CdHgS₂ [P3m1], uniaxial strain ∥ [112̄0]: -2%; DFT-LDA; volume: 24.3 Å³/atom
MoN₃W₂ [I4/mmm]; MACE-MPA-0 (machine-learned potential); volume: 10.4 Å³/atom
HfNi₂Sn₂Ti [Pmn2₁], (100) plane strained biaxially by +4.5%; GGA-PBE; longest distance from Hf to its first shell of neighbours: 2.758 Å; strain normal to the (100) plane: -3.173 %
Mo₂SeTe₃ [Imm2], (010) plane strained biaxially by +2%; rev-vdW-DF2; longest distance from Te to its first shell of neighbours: 2.757 Å; strain normal to the (010) plane: -1.044 %
N₅Ti₂Zr₃ [I4/mmm]; PW91; density of states within about 0.2 eV of the Fermi level: 0.416 states/eV per atom
Ba2GaTaO6 [Fm-3m]; GGA-PBEsol; bulk modulus: 169 GPa
Pb₄SeTe₅Zn₂ [Pm], (010) plane strained biaxially by -2.4%; GGA-PBE (remark: doubtful); mean electron mass: 0.38 m_e
HfGeTa2O8 [Pmm2]; r2SCAN+rVV10; hole mass (harmonic mean over directions): 1.845 m_e
CaN₂RbSc [P4̄m2]; MACE-MPA-0 (machine-learned potential); lowest optical phonon at the zone centre (negative if imaginary): -58.26 cm⁻¹
Ba₂O₆SnTi [Amm2], uniaxial strain ∥ [001]: +1.5%; GGA-PBE; mean electron mass: 0.46 m_e
AsGaInP [P3m1], (0001) plane strained biaxially by +2.4%, remaining dimensions unchanged; DFT-LDA; energy relative to the unstrained cell: 13.49 meV/atom; mean in-plane stress, positive in tension: 3.642 GPa
CsF₂K [P4/mmm]; GGA-PBE; lowest optical phonon at the zone centre (negative if imaginary): -27.11 cm⁻¹; mean electronic relative permittivity: 2.136
BiCs₂F₆Tl [Fm3̄m]; SCAN; hole mass (harmonic mean over directions): 0.342 m_e
Sb₄Sn₃ [P6₃/m]; MS2 (remark: doubtful: it includes the strain energy of another functional's geometry); energy of formation: 0.11 eV/atom
CoIrRu [I4mm]; GGA-PBEsol; Drude plasma energy (along c): 6.301 eV; resistivity times mean free path, ρλ (mean over directions): 4.585 10⁻¹⁶ Ω m²; resistivity times mean free path, ρλ (in the basal plane): 4.033 10⁻¹⁶ Ω m²; resistivity times mean free path, ρλ (along c): 6.314 10⁻¹⁶ Ω m²
Heusler MnPd2Sb [Fm-3m]; GGA-PBE; net moment: 1.08 μB/atom; vs experiment: saturation moment per atom = 1.1 μB (powder)
Mg₂SSe [P4̄m2]; GGA-PBE; shear modulus (Hill average): 17.82 GPa; Young's modulus (Hill average): 47.81 GPa; elastic constant C11: 80.36 GPa; elastic constant C12: 27.31 GPa; elastic constant C13: 43.64 GPa
SeTeZn₂ [P6̄m2]; GGA-PBEsol; density of states within about 0.2 eV of the Fermi level: 0.230 states/eV per atom; mean Fermi velocity: 5.643 10⁵ m/s
Hf₂SSeTe₂ [C2/m]; GGA-PBE; volume: 28.2 Å³/atom
Ga₂Pd₂Sr [I4/mmm]; DFT-LDA (remark: doubtful: it relaxed to a cell whose proportions differ from the given one's by over 8%); density of states within about 0.2 eV of the Fermi level: 0.581 states/eV per atom
YAl2N3 [P-3m1]; r²SCAN; energy of formation: -1.35 eV/atom
o-hafnium oxide [Pca2₁], uniaxial strain ∥ [100]: +1.6%; HSE06@PBE; calculated band gap: 6.29 eV; vs experiment: unstrained HfO2 (P21/c): band gap = 5.9 eV
lead bromide, ultrathin sheet; DFT-LDA; calculated band gap: 2.56 eV
Cd₂O₃Zn [Imm2]; r²SCAN; calculated smallest direct gap: 0.228 eV
Ge₂N₄SiSn [I4̄]; GGA-PBEsol (remark: doubtful); density of states within about 0.2 eV of the Fermi level: 0.177 states/eV per atom
Ge5C3 [P-43m]; GGA-PBEsol; Vickers hardness (empirical estimate): 14.96 GPa; longitudinal speed of sound in a polycrystal: 6.787 km/s; transverse speed of sound in a polycrystal: 4.134 km/s; elastic Debye temperature: 560.1 K
strontium magnesium tungstate [P4/mbm]; GGA-PBE (remark: doubtful); energy of formation: -2.60 eV/atom
CoSn [P6₃/mmc]; CHGNet 0.3.0 (machine-learned potential); volume: 16.9 Å³/atom
beta-silicon nitride, uniaxial strain ∥ [0001]: +3%; PET-OMat-S (machine-learned potential); energy relative to the unstrained cell: 13.20 meV/atom; uniaxial stress, positive in tension: 13.05 GPa
Al₂AsSb [R3m]; GGA-PBEsol (remark: without LO-TO splitting); top optical phonon: 356 cm-1
GeSi [Pmna]; PET-MAD-S 1.6 (machine-learned potential); lowest optical phonon at the zone centre (negative if imaginary): 80.76 cm⁻¹
HfO₈Ti₃ [C2/m], (001) plane strained biaxially by +1.2%; GGA-PBE; volume: 11.3 Å³/atom